DFT results

## Ga4SeS3 (space group P3m1), neutral Ga-on-Se antisite, under -0.8% of biaxial strain in the (0001) plane, 32-atom cell, from the pure elements
PBE results
remark: doubtful: it includes the strain energy of another functional's geometry
defect formation enthalpy ΔHf: 2.86 eV

## GeSi5N8 (space group Pm, monoclinic), neutral krypton interstitial (Kr_i), 28-atom cell, chemical potentials of the pure elements
revTPSS results
remark: doubtful: it includes the strain energy of another functional's geometry
defect formation enthalpy ΔHf: 4.56 eV

## Ti2CoAl3 (space group P4mm, tetragonal)
r2SCAN results
mean density of states in a window of roughly ±0.4 eV centred on EF: 0.771 states/eV per atom

## monoclinic HfO2 (space group P21/c), (001) surface, 7.8 Å film
MACE-MPA-0 (machine-learned potential) results
γ_surf: 1.11 J/m2

## PdNi3 (space group Pmmn), (100) surface, 8.3 Å film
LDA results
mean density of states in a window of roughly ±0.2 eV centred on EF: 1.984 states/eV per atom
spin polarisation of the electronic states near the Fermi level: -80.31 %
maximum spin magnetic moment on a single atom: 0.716 Bohr magnetons

## corundum-type Rh2O3
r2SCAN+D3(BJ) results
atomic volume: 10.5 Å³/atom

## Ti4NbN5 (space group R-3m, rhombohedral)
SevenNet-0 (machine-learned potential) results
B0: 277 GPa

## In6PNAs2Sb2 (space group P1)
PBE results
mean separation ⟨d⟩ between nitrogen and its 4 closest neighbors: 2.261 angstrom

## O3-NaTiO2, cobalt replacing titanium (CoTi), site fraction 1/7
LDA results
remark: doubtful
spin polarisation of the electronic states near the Fermi level: 26.11 %
cell spin magnetic moment: 5.243 Bohr magnetons
maximum spin magnetic moment on a single atom: 2.030 Bohr magnetons

## WC-type MoN (space group P-6m2), (11-20) surface, 5.7 Å film
r2SCAN results
mean density of states in a window of roughly ±0.2 eV centred on EF: 0.363 states/eV per atom

## low cristobalite (SiO2)
PBE results
maximum zone-centre vibrational frequency of the computational cell: 1173 1/cm

## NiAs-type PtBi (space group P63/mmc)
PBEsol results
remark: doubtful
mean density of states in a window of roughly ±0.4 eV centred on EF: 0.567 states/eV per atom

## Zr2SnSiO8 (space group P-1)
PBEsol results
B0: 214 GPa

## In3Ga2P4As (space group R3m, rhombohedral), silicon replacing phosphorus (SiP) (site 4 of 4), 25% Si doping
PBEsol results
cell parameter a: 4.073 angstrom
c: 50.39 angstrom
average of the 4 shortest interatomic distances from the doping site: 2.499 angstrom
change in average atomic volume: 1.498 %

## thortveitite-type In2Ge2O7 (space group C2/m)
LDA results
calculated lowest direct bandgap: 1.487 eV
lab value: band gap 4.43 eV

## CdZn2O3 (space group R3, rhombohedral)
PBEsol results
formation energy per atom: -1.29 eV atom⁻¹

## Li4Ti2SiGeO10 (space group P-4m2)
LDA results
remark: doubtful: it includes the strain energy of another functional's geometry
formation energy per atom: -2.84 eV atom⁻¹

## Ge2BiSbTe5 (space group Cm), (010) surface, 12.1 Å film
PBE results
remark: doubtful: it includes the strain energy of another functional's geometry
γ_surf: 0.12 J/m2

## Mo2SeSTe2, sheet
PBE results
electron band mass: 0.70 mₑ

## Ba2CaPbO (space group P4/mmm, tetragonal)
PBEsol results
mean density of states in a window of roughly ±0.4 eV centred on EF: 0.258 states/eV per atom
Hill-averaged shear modulus GH: 27.47 GPa
E_Hill: 67.91 GPa

## AgZn2 (space group P63/mmc, hexagonal)
LDA results
remark: doubtful
mean density of states in a window of roughly ±0.4 eV centred on EF: 0.183 states/eV per atom

## RuPdSi2 (space group P21), (001) surface, 4.7 Å film
PBEsol results
mean nearest-neighbor separation: 2.411 angstrom
separation of the film's two opposite outermost atomic planes: 3.028 angstrom
separation of the closest pair of atoms: 2.391 angstrom

## Ag2Ni3Sn2 (space group Cm, monoclinic), (010)-oriented surface, t_film = 8.0 Å
r2SCAN results
workfunction: 4.51 eV

## La2CCl (space group R-3m), neutral Cl vacancy, 28-atom cell
PBEsol results
mean outward displacement of first-shell atoms from the defect site: -0.009 angstrom
largest host-atom relaxation distance: 0.078 angstrom

## VSiC2 (space group P3m1, trigonal)
PBEsol results
atomic volume: 10.8 Å³/atom

## C40 TaSi2 (space group P6422, hexagonal)
WC results
mean density of states in a window of roughly ±0.4 eV centred on EF: 0.300 states/eV per atom

## HfTiNb4Mn2P4 (space group Pm, monoclinic)
MACE-MPA-0 (machine-learned potential) results
isotropic aggregate VS: 3.141 km/s
ΘD (elastic): 426.8 K

## fcc Au, (110)-oriented surface, t_film = 10.1 Å
r2SCAN+SOC results
workfunction: 4.99 eV
lab value: work function 5.28 eV (fcc, (110) 1x2 reconstructed, (110) face, UPS secondary electron cut-off)

## CsSnICl2 (space group P4/mmm, tetragonal)
PBEsol results
remark: doubtful: the cell and its end members may not have kept one structure
E_mix (ref. CsSnI3 and CsSnCl3, both Pm-3m): 16.07 meV/atom

## LuScSi2O7 (space group C2, monoclinic)
PBEsol results
formation energy per atom: -3.29 eV atom⁻¹

## alpha-MoO3 (space group Pnma, orthorhombic), two-dimensional (2D) nanosheet, 1 monolayer
optB88-vdW results
E_vac − E_CBM: 7.04 eV
lab value: MoO3 (Pnma): electron affinity 6.4 eV

## alpha-CsHF2 (space group I4/mcm), (100) surface, 9.2 Å film
LDA results
E_vac − E_CBM: 1.00 eV